Calculated properties

silver gallium ditelluride (R3m, No. 160) / r2SCAN+rVV10 / mean atomic volume 30.7 Å³/atom [observed: AgGaTe2 (I-42d): volume 29.51 Å³/atom (diffraction)]
CaMn$_{2}$(P$_{2}$O$_{7}$)$_{2}$ (P1, No. 1) / r2SCAN+U / N$_{V}$ (300 K) 2.8e+20 cm^-3 / spacing between the uppermost valence band and the next one of like spin 0.17 eV / depth of the opposite-spin valence-band top below the VBM 0.04 eV
β-LiSn / r2SCAN / PDOS(E$_{F}$) of tin 5s orbitals per eV per atom of Sn 0.060 / PDOS(E$_{F}$) of tin 5p orbitals per eV per atom of Sn 0.38
Ba$_{2}$Fe(HP$_{2}$O$_{7}$)(P$_{2}$O$_{7}$) (P1, No. 1) / r2SCAN+U / Curie–Weiss temperature -3.3 K